Calculated properties

HgN3 (space group P21/c) (at 2 GPa) was studied in rev-vdW-DF2, where its volume equals 15.3 Å³/atom.
Nb₅Te₄ (space group No. 87) (-1% biaxial strain in the (001) plane) was studied in PET-OMAD-S (machine-learned potential), where its volume equals 21.1 Å³/atom. When unstrained Nb5Te4 (I4/m) is measured, the volume is 21.63 Å³/atom (diffraction).
Within SevenNet-l3i5 (machine-learned potential), In₃Cu₃Pd₄Ni₂ (space group No. 156) is found to have a volume of 15.1 Å³/atom.
Within r²SCAN+SOC, Nb₇V₂ (space group No. 12) (at 2 GPa) is found to have a volume of 16.8 Å³/atom.
W2Mo2Ni (space group P1) (+1.5% biaxial strain in the (001) plane) was studied in EAM (force field), where its volume equals 15.4 Å³/atom.
Within GGA-PBEsol, GaPd₂Zr (space group No. 225) is found to have a volume of 16.1 Å³/atom.
In₃Fe₃Mn₂ (space group No. 47) was studied in GGA-PBEsol (remark: doubtful: it relaxed to a cell whose proportions differ from the given one's by over 8%), where its volume equals 14.6 Å³/atom.
Within SevenNet-l3i5 (machine-learned potential), scandium(III) sulfide (space group No. 70) (-1.2% biaxial strain in the (001) plane) is found to have a volume of 21.1 Å³/atom.